DFT results

compound	space group	system	measured	method	remark	result
cubic palladium monohydride	No. 225	-	volume = 8.12 Å³/atom (diffraction)	r2SCAN	-	cell volume per atom 8.6 Å3/atom
orthorhombic BaLa2In2S7	No. 55	-	-	HSE06+D3	-	calculated E_g^dir 2.12 eV
LaRhO3	Pnma	on the r2SCAN structure	band gap = 1.35 eV	B3LYP	-	calculated E_g^dir 2.46 eV
NiWO4	P2/c	on the r2SCAN+rVV10 structure	-	HSE06	on the structure from r²SCAN+rVV10, of the electrons alone, at long wavelengths	optical refractive index 2.24; birefringence δ 0.125
cubic calcium zirconium trioxide	No. 221	-	a = 4.02 Å (diffraction)	r2SCAN	-	lattice parameter a 4.112 Å
β-yttrium(III) fluoride	-	-	volume = 11.96 Å³/atom (diffraction)	rev-vdW-DF2	-	cell volume per atom 12.1 Å3/atom
α-BIBO	-	-	-	PBE+D3	-	ΔH_f -2.17 eV atom⁻¹
Fe3Al2Si4	Cmcm	-	a = 3.669, b = 12.385, c = 10.147 Å (293 K, diffraction, on the paper's own axes)	B3LYP	-	lattice parameter a 3.619 Å; unit-cell parameter b 12.221 Å; c lattice constant 10.098 Å